BN [P-6m2], 2D sheet, number of layers: 1 by LDA => EA 1.53 eV; vs observed: BN (cubic, F-43m): electron affinity -0.3 eV
InGaAlAs3(11-20) [P3m1], 6.2-Å-thick slab by HSE06 => computed band-gap energy 0.90 eV
LaScO3 [R-3c] by GGA-PBEsol => average ε_∞ 5.116, long-wavelength refractive index n_∞ averaged over polarisation directions 2.262, birefringence (n_e − n_o) -0.112; vs observed: LaScO3 (Pnma): refractive index 2.15 (film, ellipsometry at 400 nm)
Al2PAs [R3m], Se replacing P, 1 out of 7 by r²SCAN (remark: doubtful: it includes the strain energy of another functional's geometry) => substitutional energy 0.80 eV
TaNbN [P3m1], Bi replacing Nb, 1 out of 9 by PBE+rVV10L => density of states N(E) averaged over approximately E_F ± 0.4 eV 0.483 states/eV per atom
Cd5In3 [P3m1] by GGA-PBEsol => lattice constant a 3.151 Å, c 21.11 Å
Sr2N(11-20) [R-3m], 5.7-Å-thick slab by GGA-PBEsol => density of states N(E) averaged over approximately E_F ± 0.2 eV 0.632 states/eV per atom
YNbO4 [P2/c] by GGA-PBE => E_form -3.15 eV per atom
tetragonal rutile VO2(001), 7.1-Å-thick slab by GGA-PBE => workfunction 4.83 eV; vs observed: VO2 (P21/c): work function 4.81 eV
Na2LiTlTe3 [P4/mmm] by GGA-PBE (remark: doubtful: the cell and its end members may not have kept one structure) => ΔH_mix relative to Li3TlTe3 (Pm-3m) and Na3TlTe3 (Pm-3m) 5.285 meV per atom
BAl2As2Sb(100) [Imm2], 5.8-Å-thick slab by PBE+D3(BJ) => EA 5.05 eV
Co4Cu3Ag [P-6m2] by optB86b-vdW (remark: doubtful: it includes the strain energy of another functional's geometry) => E_form 0.28 eV per atom
Fe2GeSi [Pmn21] by GGA-PBEsol => E_form -0.29 eV per atom
Mg2AsCl(11-20) [R3m], 8.7-Å-thick slab by PBE+D3 => EA 4.38 eV
Ca4IBr7 [Cm] by PET-OMat-S (machine-learned potential) => E_form -2.12 eV per atom
SnPtS2Se2 [P-3m1], neutral missing S atom, 24-site supercell, all Δμ = 0 relative to the elemental phases by LDA (remark: doubtful: it includes the strain energy of another functional's geometry) => defect formation energy 1.84 eV
RbKBa6 [P-6m2], neutral Rb on the Ba site (site 1 of 2), 24-site supercell, all Δμ = 0 relative to the elemental phases by GGA-PBEsol => defect formation energy 0.20 eV
WCrSi4 [C2/m], neutral O interstitial, 36-site supercell, all Δμ = 0 relative to the elemental phases by r²SCAN (remark: doubtful: it includes the strain energy of another functional's geometry) => defect formation energy 1.67 eV
Ga2SeS [P63mc], 2D sheet, number of layers: 1 by PBE+D3(BJ) (remark: doubtful) => EA 3.66 eV
Pb3S2Se(110) [I4/mmm], 9.0-Å-thick slab by GGA-PBEsol => EA 3.62 eV
B2 ScAg, Au replacing Ag, 1 out of 16 by r²SCAN => density of states N(E) averaged over approximately E_F ± 0.4 eV 0.830 states/eV per atom
HfSSe [P3m1] by PBE+D3(BJ) => lattice constant a 3.656 Å, c 5.929 Å
MnFePtNi [P4mm] by MACE-MPA-0 (machine-learned potential) => lowest q = 0 optical phonon frequency ν_opt (minus sign if imaginary) 100.4 1/cm
CdHgSeTe [P3m1] by SevenNet-0 (machine-learned potential) => elastic constant C44 8.17 GPa, Poisson's ratio ν_H in the Hill approximation 0.396, longitudinal acoustic velocity (polycrystalline average) 2.735 km/s, polycrystalline transverse sound velocity 1.135 km/s, θ_D from elastic constants 118.4 K
CuPt-ordered In2AsSb(11-20) [R3m], 4.5-Å-thick slab by WC => EA 3.56 eV
rock salt NbC(001), 9.0-Å-thick slab by GGA-PBEsol => density of states N(E) averaged over approximately E_F ± 0.2 eV 0.411 states/eV per atom
CsTlClI [P4mm] by GGA-PBEsol => bulk modulus K 12 GPa
tetragonal TiH2(101), 5.0-Å-thick slab by GGA-PBEsol => geometric slab thickness excluding atomic radii 4.209 Å, shortest interatomic distance d_min 1.899 Å
Sn3PbO4 [I4mm] by r2SCAN+rVV10 => ΔH_mix relative to PbO (P4/nmm) and SnO (P4/nmm) -14.76 meV per atom
Ru2FeSn(110) [Fm-3m], 8.7-Å-thick slab by GGA-PBEsol => net magnetization 0.90 μB per atom
Ni3Sn2Sb2(001) [C2/m], 15.3-Å-thick slab by LDA => surface energy 0.95 J/m²
FeCr2S4 [I41/amd], Ti replacing Cr, 1 out of 8 by GGA-PBEsol => lattice constant a 6.860 Å, c 9.690 Å, mean dopant-site bond length (CN = 6) 2.423 Å, ΔV_atom/V_atom 0.027 %